DFT results

## Y<sub>3</sub>Pd<sub>3</sub>Ag<sub>2</sub> (P6<sub>3</sub>/mcm, no. 193), (10-11) face, slab thickness = 11.0 Å
HSE06 results
electron work function: 3.45 eV

## La<sub>2</sub>W<sub>3</sub>O<sub>12</sub> (C2/c, no. 15)
r2SCAN results
unit cell dimension a: 7.924 angstrom
lattice parameter b: 11.84 angstrom
c lattice constant: 11.72 angstrom
theoretical density: 6.547 g/cm3
⟨d<sub>NN</sub>⟩: 1.878 angstrom
conventional-cell β: 109.6 °
lab value: a = 7.876, b = 11.836, c = 11.654 Å (polycrystal, 93% dense, XRD refinement at room temperature, on the paper's own axes), density 6570 kg/m³, or 6.57 g/cm³

## Li<sub>2</sub>Ag<sub>2</sub>TiS<sub>4</sub> (I-42m, no. 121), Ti-site Sb (Sb<sub>Ti</sub>), 1 in every 4 substituted
MS0 results
total spin magnetic moment of the cell: 1 Bohr magnetons
largest atomic spin magnetic moment: 0.146 Bohr magnetons

## Rh<sub>2</sub>AsBi (P2<sub>1</sub>/c, no. 14), neutral As monovacancy (V<sub>As</sub>), 32-atom supercell
r2SCAN results
density of states N(E) averaged over approximately E<sub>F</sub> ± 0.4 eV: 0.525 states/eV per atom

## Mg<sub>3</sub>Ga (Pm-3m, no. 221), (111) face, slab thickness = 12.5 Å
HSE06 results
remark: doubtful: it includes the strain energy of another functional's geometry
surface energy: 0.56 J/m^2

## Mg<sub>3</sub>Zn<sub>4</sub>S<sub>5</sub>Se<sub>2</sub> (R3m, no. 160), neutral interstitial Mg (Mg<sub>i</sub>), 42 atoms per supercell, pure elements as reference
PET-OMat-S (machine-learned potential) results
ΔE<sub>f</sub>: 1.51 eV

## RbNa2NiO2 (I4/mmm), (100) surface, 9.3 Å film
HISS results
remark: doubtful: this k-mesh is coarse for a metal
ionization energy: 3.56 eV

## Sr<sub>2</sub>Ni<sub>2</sub>Sn<sub>2</sub>N (C2/m, no. 12)
vdW-DF3-opt1 results
density of states N(E) averaged over approximately E<sub>F</sub> ± 0.2 eV: 0.512 states/eV per atom